DFT results

formula & symmetry & case & method & remark & result & expt. \\
\hline
K$_{2}$MgPd$_{2}$ & P2$_{1}$/m, No. 11 & - & r²SCAN & - & mass per unit volume 2.77 g cm⁻³; energy above the convex hull of competing phases 64 meV atom⁻¹; atomization energy per atom 2.61 eV/atom; density of states at the Fermi level 0.42 per eV per atom & - \\
LiTaS$_{3}$ & C2/m, No. 12 & - & r²SCAN & - & mass per unit volume 4.60 g cm⁻³; energy above the convex hull of competing phases -1 meV atom⁻¹; atomization energy per atom 4.92 eV/atom & - \\
ZnCl$_{2}$ & Pna2$_{1}$, No. 33 & - & r2SCAN+rVV10 & - & average volume per atom 24.2 Å^3/atom & ZnCl2 (P21/c): volume = 25.10 Å³/atom (diffraction) \\
hexagonal La2O2S & P-3m1 & gap: HSE06, wavelength: 532, thickness: 500 & r2SCAN+rVV10 with independent particles and HSE06's gap, where absorption reaches 1 per μm & by direct transitions alone, 0.53 eV above the indirect gap & photon energy at which the absorption coefficient reaches 1 μm⁻¹ 4.66 eV & - \\